Benchmark for Tb4FeGa12 (Im-3m)

### Volume
| source | value | notes |
|---|---|---|
| DFT (r2SCAN) | 18.38 Å³/atom | calculated |
| expt. | 18.45 Å³/atom | 298 K, diffraction |